DFT results

Formula & Symmetry & Case & Theory & Theoretical energy band gap [eV] & observed \\
\hline
monoclinic ZrO$_2$ & - & - & WC & 3.56 & band gap = 5.5 eV \\
Ge$_2$SSe & P2$_1$/m, monoclinic & two-dimensional crystal, 4-layer & rVV10 & 1.17 & bulk Ge2SSe (alloy, Pnma): band gap = 1.38 eV (polarised absorption and photoreflectance) \\
CrNb$_2$CN$_2$ & Imm2, orthorhombic & (0 1 0) surface plane, 4.3 Å thick film & r²SCAN & 0.00 & - \\
Al$_2$PAs & R3m, rhombohedral & (11$\bar{2}$0) surface plane, 3.9 Å thick film & GGA-PBE & 2.18 & - \\
Mg$_6$P$_3$Br$_2$Cl & R32, rhombohedral & - & GLLB-SC & 3.05 & - \\
ScMn$_2$AlC & P4/mmm, tetragonal & - & GGA-PBEsol & 0.00 & - \\
AlBNAs & Cm, monoclinic & (0 1 0) surface plane, 3.9 Å thick film & r²SCAN & 0.00 & - \\
Ti$_2$CN & R$\bar{3}$m, rhombohedral & (11$\bar{2}$0) surface plane, 7.5 Å thick film & GGA-PBE & 0.00 & - \\